- Al₅CuRh₄ (P4/mmm): r²SCAN lattice constant a 2.965 Å, c-axis lattice parameter 14.97 Å, ρ 7.700 g/cc, average nearest-neighbor distance 2.573 Å, shortest Rh–neighbor distance in the first coordination shell 2.574 Å, longest center-to-vertex distance in the Rh coordination polyhedron 2.583 Å
- Ga₅IrZr (P4/mmm), (001) plane strained biaxially by +2%, remaining dimensions unchanged: r²SCAN electronic DOS in a window of about ±0.2 eV centered on the Fermi energy 0.367 states/eV per atom, mean in-plane normal stress in the tension-positive convention 4.903 GPa
- ScLuH₂ClI₃ (P3m1): MACE-MPA-0+D3(BJ) (machine-learned potential) (remark: without LO-TO splitting) top zone-centre optical mode 1168 cm⁻¹
- GaPd₂Sc (Cmcm): GGA-PBEsol volume 16.1 Å³/atom; vs experiment: GaPd2Sc (Fm-3m): volume = 15.97 Å³/atom (diffraction)
- Ag₆SbPS₆ (R3): PET-OMAD-S (machine-learned potential) volume 20.7 Å³/atom
- In₂TlCsICl₃ (Pm): HSE06 calculated E_gap 2.94 eV
- ordered Zn₀.₅Hg₀.₅S₀.₅Se₀.₅ (P3m1), biaxial ε_∥ = -1.5%, (101̄0) plane: vdW-DF-C09 volume 23.6 Å³/atom
- Fe₄Pt₃ (I4/mmm): GAM net magnetization 1.88 Bohr magnetons per atom
- L10 PtCo (P4/mmm), biaxial ε_∥ = +3%, (001) plane: PBEsol+SOC electronic DOS in a window of about ±0.2 eV centered on the Fermi energy 1.290 states/eV per atom, maximum spin magnetic moment on a single atom 1.845 μ_B, largest orbital moment magnitude on any atom 0.092 μ_B; vs experiment: PtCo (P4/mmm): ordered moment = 1.7 μB (for Co, on a powder)
- CoAgInBi (Pmn21): PET-OMat-S (machine-learned potential) (remark: without LO-TO splitting) top zone-centre optical mode 190 cm⁻¹
- Ru₄W (I4/m): HSE06 electronic DOS in a window of about ±0.2 eV centered on the Fermi energy 0.739 states/eV per atom, VRH shear modulus G 174.2 GPa, VRH-averaged elastic modulus E 447.6 GPa, second-order elastic constant C11 546.5 GPa, second-order elastic constant C12 235.5 GPa, second-order elastic constant C13 265.6 GPa
- MnSe (manganese monoselenide) (P3̄m1), biaxial ε_∥ = -1%, (0001) plane: HSE06+BSE binding energy of the lowest Q = 0 exciton 0.361 eV, R at 589 nm 20.07 %, refractive index at a wavelength of 589 nm 2.623; vs experiment: unstrained MnSe (Fm-3m): refractive index = 3.12 (at 589 nm)
- Lu₃O (R3̄c): r²SCAN enthalpy of formation -1.51 eV/atom
- GePbC₂ (P3m1), external pressure of 1 GPa: r2SCAN+rVV10 volume 15.1 Å³/atom
- GaCdCsP₂ (C2/m): HSE06 calculated E_gap 1.12 eV
- BaPbSn2O6 (Amm2): GGA-PBEsol orientationally averaged effective hole mass (harmonic average) 1.311 m_0, VRH shear modulus G 75.85 GPa, VRH-averaged elastic modulus E 192.1 GPa, Poisson's ratio (Voigt–Reuss–Hill average) 0.266, aggregate compressional wave velocity V_P 5.425 km s⁻¹
- Al₅Ti₄Ru (P4/mmm): r²SCAN enthalpy of formation -0.49 eV/atom
- NiVLa₂O₆ (R3̄): GGA-PBEsol (remark: not the ground state) enthalpy of formation -2.73 eV/atom
- Sc3Zn4Si4 (Immm): GGA-PBEsol electronic DOS in a window of about ±0.4 eV centered on the Fermi energy 0.461 states/eV per atom
- CrTi₅ (Cmmm), strained +3% in shear between [001] and [010]: rMS-RPBEl electronic DOS in a window of about ±0.2 eV centered on the Fermi energy 1.169 states/eV per atom
- CdAg₃Y₄ (P4/mmm): PET-MAD-S 1.6 (machine-learned potential) enthalpy of formation -0.35 eV/atom
- Mn₄WV (P3̄m1), in the unit cell of NbWMn₄: r²SCAN average nearest-neighbor distance 2.446 Å, ⟨d_NN⟩ (V site, 16-fold coordination) 2.792 Å
- Hf3Zr3RuBi2 (P-62m): HSE06 (remark: doubtful: it includes the strain energy of another functional's geometry) enthalpy of formation -0.48 eV/atom
- SrB₂PtO₆ (R3̄): LDA (remark: doubtful: it includes the strain energy of another functional's geometry) enthalpy of formation -2.36 eV/atom